We ran DFT-r2SCAN on cubic ScB$_{12}$ and found that its calculated band-gap energy is 0.00 eV. As measured, ScB12 (phase not stated) has a band gap of 0 eV (a metal, no gap).
When a neutral Mn vacancy in α-MnS in Fm-3m (Mn-rich) is calculated with r2SCAN+U+rVV10, the ΔE$_{f}$ is 3.17 eV.
When the (102) facet of monoclinic Ba$_{4}$Pt in P2/m is calculated with r2SCAN+rVV10, the work function Φ is 2.39 eV.
When the (110) facet of orthorhombic YGaN$_{2}$ in Pna2$_{1}$ is calculated with DFT-r2SCAN, the surface energy σ is 1.44 J m-2.
When orthorhombic Sc$_{4}$CS$_{2}$ in Cmmm is calculated with DFT-r2SCAN, the calculated band-gap energy is 0.00 eV.
We ran r2SCAN+rVV10 on the (110) facet of orthorhombic CsZnPO$_{4}$ in Pna2$_{1}$ and found that its valence band maximum below the vacuum level is 5.37 eV.
When tetragonal (NH$_{4}$)$_{8}$(TeBr$_{5}$Cl)(TeBr$_{6}$)$_{3}$ in P4mm is calculated with HSE06+D3, the calculated band-gap energy is 2.30 eV.
When monoclinic Sc$_{4}$V$_{23}$PdGe$_{24}$ in C2 is calculated with DFT-r2SCAN, the calculated band-gap energy is 0.00 eV.
When clinopyroxene MgGeO$_{3}$ is calculated with r2SCAN+rVV10, the K$_{0}$ is 133 GPa. When it is measured, the bulk modulus is 127 GPa (high-clinoenstatite, powder, 298 K, Birch-Murnaghan fit with K' fixed at 4, high-pressure XRD).
We ran DFT-HSE06 on Bi3InO6 in R-3 and found that its calculated lowest direct bandgap is 3.52 eV, its calculated band gap in the presence of spin-orbit coupling is 3.23 eV, its theoretical density is 8.34 g/cm^3 and its energy relative to competing phases is 61 meV/atom.
When trigonal KAg$_{2}$SbS$_{4}$ in P3$_{2}$21 is calculated with a fit to the RPA's screening (on r2SCAN's bands), the screening parameter μ is 1.20 Å⁻¹.
We ran r2SCAN+rVV10 on trigonal ScTe$_{2}$ in P$\bar{3}$m1 and found that its magnetic moment per atom is 0.00 μB/atom.
We ran r2SCANh on triclinic PbMg$_{8}$Hg$_{3}$S$_{12}$ in P1 and found that its calculated band-gap energy is 2.20 eV.
We ran DFT-r2SCAN on a $\mathrm{B_{i}}$ center in monoclinic ordered TiGe$_{0.75}$Si$_{0.25}$ in P2$_{1}$/m and found that its interstitial boron binding energy is -1.36 eV, its partial atomic volume of a single added B atom is 7.9 Å3 and its change in total magnetic moment of the cell on adding one B atom is 0.00 μ_B.
We ran HSE06+D3 on tetragonal Pb$_{18}$MnTiO$_{22}$ in I4 and found that its volume is 17.6 A^3/atom.
When a $\mathrm{V_{N}}^{0}$ center in tetragonal ZnAl$_{2}$SnN$_{4}$ in I$\bar{4}$2m (nitrogen-rich environment) is calculated with DFT-r2SCAN, the ΔE$_{f}$ is 3.25 eV.
When zincblende AlAs is calculated with DFT-r2SCAN, the high-frequency dielectric constant ε$_{∞}$ (r2SCAN) is 8.18. As measured, AlAs (F-43m) has an electronic permittivity of 8.16 (300 K).
We ran HSE06+D3 on PtO2 in P63mc and found that its calculated band-gap energy is 3.18 eV. In the lab, PtO2 (P-3m1) shows a band gap of 1.8 eV (nanostructure, quoted from Jin et al.).
We ran DFT-r2SCAN on tetragonal ThPd$_{2}$Si$_{2}$ in I4/mmm and found that its heat of formation is -0.96 eV atom⁻¹.
When the (310) facet of tetragonal Cu$_{8}$As in I4/mmm is calculated with DFT-r2SCAN, the surface energy σ is 1.28 J m-2.
We ran DFT-r2SCAN on Li4CdO3 in R-3m and found that its magnetic moment per atom is 0.00 μB/atom.
When rhombohedral PbGe(BO$_{3}$)$_{2}$ in R$\bar{3}$ is calculated with r2SCAN+rVV10, the volume is 10.9 A^3/atom.
We ran r2SCANh on monoclinic Cu$_{8}$Ga$_{7}$VO$_{16}$ in C2/m and found that its calculated band-gap energy is 2.02 eV.
When orthorhombic Ca$_{2}$SnS$_{4}$ in Cmmm is calculated with DFT-r2SCAN, the shear modulus G is 30 GPa and the elastic modulus is 74 GPa.
When rhombohedral V$_{4}$Ru$_{5}$Zn in R$\bar{3}$m is calculated with DFT-r2SCAN (remark: the magnetic order is undecided), the largest site-resolved magnetic moment is 0.48 μ_B, the net magnetization is 0.10 T, the magnitude of the spin polarisation of the Fermi-level density of states is 52 % and the energy of the lowest non-ferromagnetic order relative to the ferromagnetic state is 4 meV per magnetic atom.
When the (301) facet of tetragonal Ba$_{3}$Sn$_{2}$ in P4/mbm is calculated with r2SCAN+rVV10, the surface energy σ is 0.59 J m-2.
When rhombohedral BaCa$_{2}$(AsO$_{4}$)$_{2}$ in R$\bar{3}$ is calculated with r2SCAN+rVV10, the theoretical density is 4.75 g/cm^3, the energy relative to competing phases is 9 meV/atom and the cohesive energy is 5.29 eV atom⁻¹.
We ran DFT-r2SCAN on a $\mathrm{V_{Ga}}^{0}$ center in trigonal Au$_{4}$Ga$_{3}$Sb$_{3}$ in P3m1 (gallium-rich environment) and found that its ΔE$_{f}$ is -0.02 eV.
When A15 Nb$_{3}$Te is calculated with HSE06 with spin-orbit coupling, the calculated band-gap energy is 0.00 eV. In experiments on it, the band gap is 0 eV (A15, a metal, no gap).
We ran DFT-r2SCAN on tetragonal FeBe$_{12}$ in I4/mmm and found that its theoretical density is 2.58 g/cm^3, its energy relative to competing phases is 45 meV/atom, its cohesive energy is 3.87 eV atom⁻¹ and its Fermi-level density of states is 0.20 per eV per atom. As measured, it has a density of 2.446 g/cm³ (X-ray density).
When orthorhombic Bi$_{3}$InO$_{7}$ in C222$_{1}$ is calculated with DFT-HSE06, the volume is 14.4 A^3/atom.
When ScNi4Ge2 in P42/mnm is calculated with RPBE, the H adsorption energy (RPBE) is -0.55 eV, the CH$_{3}$ adsorption energy (RPBE) is 0.56 eV and the H adsorption energy minus CH$_{3}$ adsorption energy (RPBE) is -1.11 eV.